DFT results

formula & symmetry & case & theory & remark & result & observed \\
\hline
Ni$_{2}$AgSn & Fm-3m & Li-on-Ni substitution (Li$_\text{Ni}$), 1 in 16 & GGA-PBE & - & lattice constant a 6.203 Å; mean distance from the doped site to its 8 nearest neighbours 2.705 Å; change in volume per atom 0.517 % & - \\
Pd (palladium) & - & - & EAM (force field) & - & shear modulus (Hill average) 49.38 GPa; Young's modulus (Hill average) 136.6 GPa; elastic constant C11 232.8 GPa; elastic constant C12 175.7 GPa; elastic constant C44 71.30 GPa; Poisson's ratio (Hill average) 0.383 & shear modulus = 43.44 GPa (fcc (A1)), Young's modulus = 123 GPa (fcc), C11 = 227.1 GPa (fcc, 298 K), C12 = 176.1 GPa (fcc, 0 K), C44 = 72 GPa (fcc, 300 K), Poisson's ratio = 0.39 (polycrystal, 295 K) \\
(010) Mo$_{3}$Al surface & Immm & 6.6 Å film & GGA-PBEsol & - & density of states within about 0.2 eV of the Fermi level 0.891 states/eV per atom & - \\
PtNiSi & P3m1 & neutral Ni monovacancy (V$_\text{Ni}$) (13-fold site), 24-atom cell & r2SCAN+rVV10 & - & density of states within about 0.4 eV of the Fermi level 0.344 states/eV per atom & - \\
AgCuS (silver copper sulfide) & Pnma & Mn-on-Cu substitution (Mn$_\text{Cu}$), 25% Mn & GGA-PBE & - & net spin moment of the cell 3.929 μB; largest spin moment on one atom 3.807 μB & - \\
Li$_{2}$FeCl$_{4}$ (lithium iron(II) chloride) & Cmmm & neutral Cl antisite on the Li site (Cl$_\text{Li}$), 28-atom cell, from the pure elements & GGA-PBE & doubtful: it includes the strain energy of another functional's geometry & defect formation energy 4.03 eV & - \\
Ni2AlAs & Pmn21 & (100) surface, 5.3 Å film & GGA-PBE & - & mean distance to the nearest neighbour 2.356 Å; distance between the film's outermost nuclei 3.790 Å; shortest distance between two atoms 2.328 Å & - \\
Ba$_{2}$CdAs$_{2}$ & Cmc2$_{1}$ & - & GGA-PBEsol & - & lattice constant a 4.556 Å; lattice constant b 17.18 Å; lattice constant c 8.033 Å; density 5.674 g/cm³; mean distance to the nearest neighbour 2.929 Å; shortest distance between two atoms 2.721 Å & a = 4.592, b = 17.405, c = 8.053 Å (single crystal, single-crystal X-ray diffraction, on the paper's own axes) \\